When MnPtAu [Imm2] is calculated with DFT-PBE, the volumetric mass density is 15.54 g/cm^3, the energy relative to the most stable decomposition products is 96 meV atom⁻¹, the cohesive energy is 4.38 eV per atom and the DOS(EF) is 0.36 per eV per atom. When Gd₄Sb₃ [I4̄3d, #220] is calculated with DFT-r2SCAN, the volumetric mass density is 8.18 g/cm^3, the energy relative to the most stable decomposition products is -26 meV atom⁻¹, the cohesive energy is 4.62 eV per atom and the DOS(EF) is 0.15 per eV per atom. We ran DFT-r2SCAN on W₁₁Pr₄Ra₉O₄₈ [P1, #1] and found that its volumetric mass density is 7.30 g/cm^3 and its energy relative to the most stable decomposition products is 12 meV atom⁻¹. When monoclinic WCoSr₂O₆ is calculated with r2SCAN+U, the enthalpy of formation is -2.63 eV per atom. We ran rev-vdW-DF2 on In₂BeTe₄ [I4̄, #82] and found that its magnetic moment per atom is 0.00 μB/atom. We ran DFT-r2SCAN on Cr2Be3Ga [R-3m] and found that its enthalpy of formation is -0.12 eV per atom. We ran HSEsol on AgBe2BS4 [I-42m] and found that its volume per atom is 14.9 Å³/atom. We ran DFT-r2SCAN on Re₂Hf₉U₃ [P6₃/mmc, #194] and found that its volume per atom is 21.3 Å³/atom. We ran DFT-r2SCAN on KScTe2 [R-3m] and found that its volume per atom is 32.6 Å³/atom. We ran DFT-HSE06 on BeLiN [P2₁/c, #14] and found that its HSE06 bulk modulus is 101 GPa, its HSE06 shear modulus G is 71 GPa and its Young's modulus calculated with HSE06 is 172 GPa. When RhSrGe [Pnma, #62] is calculated with DFT-r2SCAN, the enthalpy of formation is -0.65 eV per atom. When Ni₂Co₇Ca₃B₆ [Cmmm, #65] is calculated with DFT-r2SCAN, the μ_0M_s is 0.05 T, the magnitude of the spin polarization at the Fermi level is 5 % and the FM stabilisation energy against the most favourable competing order is -8 meV per magnetic atom. When NiSO4 [Cmcm] is calculated with r2SCAN+rVV10, the volume per atom is 10.4 Å³/atom. In experiments on it, the volume is 10.68 Å³/atom (diffraction). We ran r2SCAN+rVV10 on Rb3K2I5 [C2/m] and found that its volume per atom is 46.4 Å³/atom. When VRuAg₂O₆ [R3̄, #148] is calculated with r2SCAN+U, the magnetic moment per atom is 0.00 μB/atom. When CaPtSb2 [P4/nmm] is calculated with DFT-r2SCAN, the enthalpy of formation is -0.73 eV per atom. We ran DFT-PBEsol on Pa₃Sb₄ [I4̄3d, #220] and found that its magnetic moment per atom is 0.00 μB/atom. When Y2NbSiN5 [Ima2] is calculated with DFT-r2SCAN, the volumetric mass density is 5.43 g/cm^3, the energy relative to the most stable decomposition products is 56 meV atom⁻¹ and the cohesive energy is 6.32 eV per atom. When As₂O₂Cl₆ [P2₁/c, #14] is calculated with r2SCAN+D4, the volumetric mass density is 2.77 g/cm^3 and the energy relative to the most stable decomposition products is -4 meV atom⁻¹. We ran DFT-r2SCAN on Li₂B₂S₅ [Fmm2, #42] and found that its energy relative to the most stable decomposition products is 13 meV atom⁻¹. We ran DFT-r2SCAN on Tl2PbTeBr2 [P3m1] and found that its magnetic moment per atom is 0.00 μB/atom. When Fe₉Zr₂Si₈ [P6/mmm, #191] is calculated with DFT-r2SCAN, the enthalpy of formation is -0.41 eV per atom. When AsSeS [P3₁21, #152] is calculated with DFT-r2SCAN, the energy relative to the most stable decomposition products is 32 meV atom⁻¹. We ran PBE0 on SrCaHf2O6 [R3] and found that its theoretical VBM–CBM gap is 6.87 eV. When InCuRb₂Br₆ [R3, #146] is calculated with DFT-HSE06, the theoretical minimum direct band gap is 2.07 eV. We ran DFT-r2SCAN on TaHg₂AsO₆ [P312, #149] and found that its volume per atom is 17.1 Å³/atom. We ran DFT-r2SCAN on Ni₂LiTeO₆ [Pc, #7] (remark: the magnetic order is undecided) and found that its magnetic moment per atom is 0.00 μB/atom. We ran r2SCAN+rVV10 on Cu₄KS₃ [P4/mmm, #123] and found that its magnetic moment per atom is 0.00 μB/atom. When BiLiCs₂F₆ [Fm3̄m, #225] is calculated with DFT-r2SCAN, the volume per atom is 17.7 Å³/atom. We ran DFT-r2SCAN on tetragonal perovskite CrKF₃ and found that its theoretical minimum direct band gap is 1.50 eV. We ran DFT-r2SCAN on Na₂Ba₂B₁₀O₁₉H₂ [C2, #5] and found that its volumetric mass density is 3.42 g/cm^3, its energy relative to the most stable decomposition products is -8 meV atom⁻¹ and its cohesive energy is 6.22 eV per atom. When RhSmGe₃ [I4mm, #107] is calculated with DFT-r2SCAN (remark: 4f levels left out), the theoretical VBM–CBM gap is 0.00 eV.